At the LDA level, MgVI₄ (space group #166) shows an average volume per atom of 30.1 Å^3/atom.

At the HSE06 level, In₃PAsSb (space group #8) shows an average volume per atom of 29.6 Å^3/atom.

At the r2SCAN+D3(BJ)-ATM+SOC level, Sc₆In₄GaSn (space group #139) shows an electronic density of states near the Fermi level (within about 0.4 eV) of 0.842 states/eV per atom.

According to BEEF-vdW, SnSi₈C (space group #160) has an enthalpy of formation of 0.30 eV atom⁻¹.

According to LDA, Ca₂TiPbO₆ (space group #225) has a me* of 0.39 m_e.

According to r²SCAN, Cu₂Al (space group #12) (at the lattice parameters of Ag₂Al) (remark: without LO-TO splitting) has a top zone-centre optical mode of 165 cm^-1.

At the r2SCAN+SOC level, ScZrP₂ (space group #166) shows an electronic density of states near the Fermi level (within about 0.2 eV) of 0.369 states/eV per atom and a ⟨vF⟩ of 6.530 10⁵ m/s.

According to r2SCAN+rVV10, TiNiPt₃ (space group #8) has an electronic density of states near the Fermi level (within about 0.4 eV) of 1.133 states/eV per atom and a formation energy referenced to the I4/m phases of TiNi₄ and TiPt₄ of -43.37 meV atom⁻¹.

At the HSE06 level, Ga7P4Sb3 (space group R3m) (remark: doubtful: the gap is so narrow that the bands may be inverted) shows a me* of 0.09 m_e.

According to r²SCAN, W₄Cu₃ (space group #191) has an average volume per atom of 13.9 Å^3/atom.

At the r²SCAN level, WFe₂Ni (space group #123) (at 7.5 gigapascals) shows an average volume per atom of 11.5 Å^3/atom.

At the r²SCAN level, ZnZrF6 (space group R-3) (+0.8% uniaxial strain along [0001]) shows an energy relative to the unstrained structure of 0.549 meV atom⁻¹ and a longitudinal stress in uniaxial tension (+) or compression (−) of 0.828 GPa.

At the MACE-MPA-0 (machine-learned potential) level, Ti₂Pd₃Ag (space group #99) shows a compression modulus of 144 GPa.

At the r²SCAN level, zinc sulphide (space group #136) shows a Δn (ne − no) of 0.011. In experiments on ZnS (wurtzite, P63mc), the size of the birefringence is 0.004 (single crystal, at 1400 nm).

According to r2SCAN+D3(BJ), α-oxygen (at 4.5 gigapascals) has a magnetic moment per atom of 1.00 μ_B/atom.

According to HISS, zincblende boron nitride (+1.2% uniaxial deformation along [001]) (remark: without LO-TO splitting) has a top zone-centre optical mode of 1105 cm^-1. When unstrained BN (zinc blende (cubic), F-43m) is measured, the highest zone-centre phonon is 1056 cm⁻¹ (Raman scattering).

At the HSE06 level, Sr₂PdLiN (space group #123) shows an average volume per atom of 21.6 Å^3/atom.

At the B1WC level, gallium monochloride (space group #63) shows a theoretical lowest direct bandgap of 1.249 eV.

At the HSE06 level, TiCuZnGe (space group #47) shows a compression modulus of 125 GPa.

At the DD-r2SCANH+SOC level, TaNbCo₂Si₂ (space group #115) (ε_biax = +1.5% in the (001) plane) (remark: doubtful: the step to a band edge, which was taken from another method's bands, may not hold here) shows a theoretical lowest direct bandgap of 1.701 eV.

At the GGA-PBEsol level, Ga₂AsSb (space group #25) shows an enthalpy of formation of -0.19 eV atom⁻¹.

According to PET-OMat-S (machine-learned potential), L12 Au₃Cu (+3.6% [110]/[001] shear strain) has a frequency of the lowest Γ-point optical mode (negative values denote imaginary frequencies) of 70.09 cm^-1.

At the optPBE-vdW level, HfZrSi₂O₈ (space group #82) (ε_biax = +1.2% in the (001) plane) shows a theoretical band gap of 4.17 eV.

According to PET-MAD-S 1.6 (machine-learned potential), MgSc₂Hf (space group #123) has a frequency of the lowest Γ-point optical mode (negative values denote imaginary frequencies) of 112.4 cm^-1.

At the GGA-PBEsol level, LaAuMn₂ (space group #160) (remark: not the ground state) shows an elastic stiffness constant C12 of 2.72 GPa, an elastic stiffness constant C13 of 4.42 GPa, an elastic stiffness constant C33 of 52.49 GPa, an elastic stiffness constant C44 of 8.08 GPa, a largest local spin magnetic moment μ_spin of 3.388 Bohr magnetons and a Poisson's ratio (Voigt–Reuss–Hill average) of 0.231.

According to GGA-PBEsol, Pb₄Be₂S₃Se₃ (space group #12) has an average volume per atom of 25.8 Å^3/atom.

According to HSE06, Ag₃In₃TeSe₅ (space group #8) has an average volume per atom of 23.6 Å^3/atom.

At the optB88-vdW level, Sr₂YAgS₄ (space group #10) shows a hole conductivity effective mass (directional harmonic mean) of 0.590 m_e.

At the SCAN+rVV10 level, ZrPtSSe₃ (space group #156) (+2.25% (0001) biaxial strain, out-of-plane dimension fixed) shows an energy relative to the unstrained structure of 12.66 meV atom⁻¹ and an avg. in-plane stress (+ = tension) of 3.856 GPa.

At the optB88-vdW level, MgPt₂In (space group #139) (+3% (001) biaxial strain, out-of-plane dimension fixed) shows an electronic density of states near the Fermi level (within about 0.2 eV) of 0.475 states/eV per atom, a ⟨vF⟩ of 6.562 10⁵ m/s, an energy relative to the unstrained structure of 25.90 meV atom⁻¹ and an avg. in-plane stress (+ = tension) of 7.079 GPa.

According to HSE06, BaCa₃O₄ (space group #65) has a theoretical lowest direct bandgap of 4.362 eV.

At the SevenNet-l3i5 (machine-learned potential) level, Mn₃Mg₂STe₄ (space group #160) (remark: not the ground state; without LO-TO splitting) shows a top zone-centre optical mode of 294 cm^-1.